revPBE+D3(BJ) gives PbZnSe2 [R-3m] (-1.2% biaxial strain in the (0001) plane) (remark: doubtful: the pseudopotential, basis or grid may have caused an error) a wavenumber of the lowest-lying optical phonon at the Brillouin zone centre (negative if imaginary) of -67.40 cm⁻¹.
PBE gives gahnite (Al2O4Zn) (biaxially strained by -3% in the (001) plane) an ε_s of 9. Experiment gives unstrained Al2O4Zn (spinel, Fd-3m) a static permittivity of 8.5 (ceramic, microwave frequency).
PET-OMat-S (machine-learned potential) predicts that ordered Sn0.125Si0.875 [#146] (under an applied pressure of 4.5 GPa) has a V/N of 19 Å³/atom.
GW (G0W0@PBE) predicts that ordered Ga0.5Al0.5As [#156] has a theoretical minimum direct band gap of 1.533 eV.
rev-vdW-DF2 gives B2InN3 [#193] a harmonic average of the effective mass of holes over crystal directions of 1.073 m_0.
PET-OMat-S (machine-learned potential) gives K [#229] a V/N of 73 Å³/atom. Experimentally, it has a volume of 72.23 Å³/atom (78 K, diffraction).
PBEsol predicts that Hf2N2S [#194] has an average electron effective mass of 0.44 m_0.
PBE gives Ge3MoSi5W3 [#8] (uniaxial [001] strain of +1.6%) a V/N of 14 Å³/atom.
PBE+U predicts that SrTlMn2F7 [Imma] has a formation energy per atom of -3.1 eV/atom.
MS2 predicts that the manganese gallium lead oxide MnGa2PbO6 [#187] has a near-Fermi-level density of states (DOS, window half-width ≈ 0.2 eV) of 0.106 states/eV per atom, a spin polarisation near the Fermi level of 24.70 % and a highest spin magnetic moment among all atomic sites of 3.666 Bohr magnetons.
AM05 gives As3Ga3InP [#6] (uniaxial [010] strain of -1.5%) an energy relative to the unstrained structure of 1.747 meV atom⁻¹ and a uniaxial stress (+ tensile, − compressive) of -1.579 GPa.
PBE+D3(BJ) predicts that Hf3S4Se2 [#164] (biaxially strained by +0.5% in the (0001) plane) has a lattice parameter a of 3.655 angstrom, a cell length c of 17.56 angstrom, a calculated density of 6.715 g/cc, a mean distance to the closest neighbouring atom of 2.568 angstrom, a smallest first-neighbour distance of selenium of 2.668 angstrom and a longest center-to-vertex distance in the Se coordination polyhedron of 2.668 angstrom.
rVV10 predicts that GePbSe3 [#156] (under biaxial strain of +3% in the (0001) plane, other dimensions fixed) has a mean distance to the closest neighbouring atom of 2.843 angstrom, a smallest first-neighbour distance of selenium of 2.756 angstrom and a longest center-to-vertex distance in the Se coordination polyhedron of 2.911 angstrom.
PBE gives C2SiTa [#156] (biaxially strained by +0.5% in the (10-10) plane) a cell length c of 22.26 angstrom, a calculated density of 7.735 g/cc, a mean distance to the closest neighbouring atom of 1.976 angstrom, a smallest first-neighbour distance of carbon of 1.935 angstrom, a longest center-to-vertex distance in the C coordination polyhedron of 2.192 angstrom and a lattice strain perpendicular to the (10-10) planes of -0.296 %.
PW91 gives Ni a net magnetic moment μ of 0.6 μB/atom. In the lab, it shows a saturation moment per atom of 0.6 μB (fcc).
r²SCAN predicts that ordered Hf0.5Zr0.5C [#166] has a V/N of 13 Å³/atom.
optB88-vdW gives the hafnium tin sulfide HfSnS4 [#164] (uniaxial [11-20] strain of +1.6%) a harmonic average of the effective mass of holes over crystal directions of 0.890 m_0.
PBEsol predicts that BaSSb2Ti2 [#123] (uniaxial [001] strain of -0.8%) has a mean lateral strain ε_lat of 0.148 %.
PBEsol gives an isolated sheet of ordered W0.5Mo0.5S2 (biaxially strained in plane by +1%) a wavenumber of the lowest-lying optical phonon at the Brillouin zone centre (negative if imaginary) of 141.3 cm⁻¹.
PBE+D3(BJ) predicts that As2Cl2RuW [#187] has a near-Fermi-level density of states (DOS, window half-width ≈ 0.2 eV) of 0.481 states/eV per atom.
Tersoff (force field) predicts that zinc-blende GaN (biaxially strained by +0.75% in the (001) plane) has a V/N of 11 Å³/atom. In the lab, unstrained GaN (P63mc) shows a volume of 11.52 Å³/atom (diffraction).
PBE predicts that cubic perovskite CdCsF3 (biaxially strained by -1.6% in the (001) plane) has an energy relative to the unstrained structure of 4.045 meV atom⁻¹ and a direction-averaged in-plane stress σ_ip (positive for tension) of -1.823 GPa.
Stillinger-Weber (force field) gives ordered Cd0.5Zn0.5Se [#115] a V/N of 25 Å³/atom.
PBEsol gives the zirconium iron tin carbide Zr2Fe4SnC [#123] (remark: doubtful) a formation energy per atom of 0.4 eV/atom.
PBE+U predicts that spinel CdCr2O4 (opposite spins on successive (001) layers) has a highest spin magnetic moment among all atomic sites of 2.682 Bohr magnetons.
PBEsol predicts that Ba3NP [Pm-3m] (on the lattice of Sr3NP) (remark: without LO-TO splitting) has a highest Γ-point phonon frequency of 194 cm⁻¹.
HSE06 gives ordered MnS0.5Te0.5 [#187] (under +3.6% shear between [11-20] and [0001]) a net magnetic moment μ of 0.0 μB/atom.
PET-OMat-S (machine-learned potential) predicts that Fe2CoMn intermetallic [#160] has a C44 of 94.20 GPa.
PBEsol gives IrCu2 intermetallic [#164] (biaxially strained by -1.5% in the (0001) plane) a V/N of 12 Å³/atom.
PBEsol predicts that the bismuth antimonide Bi3Sb [#160] (remark: without LO-TO splitting) has a highest Γ-point phonon frequency of 129 cm⁻¹.
PBE+U gives GeMn2MoO7 [#8] (biaxially strained by -3% in the (001) plane) a highest spin magnetic moment among all atomic sites of 4.553 Bohr magnetons.
PBE gives MoSi2-type Ni2Ta (biaxially strained by +2.25% in the (100) plane) a theoretical E_gap of 0.0 eV.